| Formula | Symmetry | Case | Method | Result | experiment |
|---|---|---|---|---|---|
| Cd4HgS5 | Imm2 | - | PBEsol | wavenumber of the lowest-lying optical phonon at the Brillouin zone centre (negative if imaginary) 28.00 cm⁻¹ | - |
| Cs2AuGaI6 | P4/mmm, #123 | - | MACE-MPA-0 (machine-learned potential) | wavenumber of the lowest-lying optical phonon at the Brillouin zone centre (negative if imaginary) -69.22 cm⁻¹ | - |
| GaBPSb | P3m1, #156 | - | LDA | wavenumber of the lowest-lying optical phonon at the Brillouin zone centre (negative if imaginary) 75.50 cm⁻¹ | - |
| ZrTiCo2As2 | P-4m2, #115 | - | PET-OMat-S+D3(BJ) (machine-learned potential) | wavenumber of the lowest-lying optical phonon at the Brillouin zone centre (negative if imaginary) 147.4 cm⁻¹ | - |
| IrIn | Pm-3m, #221 | +2% isotropic strain within the (001) plane | PBE | wavenumber of the lowest-lying optical phonon at the Brillouin zone centre (negative if imaginary) 142.6 cm⁻¹ | - |
| YAlO3 | R-3c, #167 | +3% isotropic strain within the (0001) plane | PBE | wavenumber of the lowest-lying optical phonon at the Brillouin zone centre (negative if imaginary) 61.83 cm⁻¹; relative permittivity ε_r (electronic contribution, averaged over directions) 4.275; directionally averaged long-wavelength refractive index 2.068 | unstrained YAlO3 (Pnma): refractive index 1.95; unstrained YAlO3 (orthorhombic distorted perovskite (Pbnm), Pnma): electronic permittivity 3.625 (single crystal, along b, 300 K, spectroscopic ellipsometry) |
| In4P2AsSb | P-4m2, #115 | at 4 GPa | MACE-MPA-0 (machine-learned potential) | wavenumber of the lowest-lying optical phonon at the Brillouin zone centre (negative if imaginary) 42.02 cm⁻¹ | - |
| rutile-type IrO2 | - | +2% axial strain along [001] at fixed cross-section | LDA | wavenumber of the lowest-lying optical phonon at the Brillouin zone centre (negative if imaginary) 180.4 cm⁻¹ | - |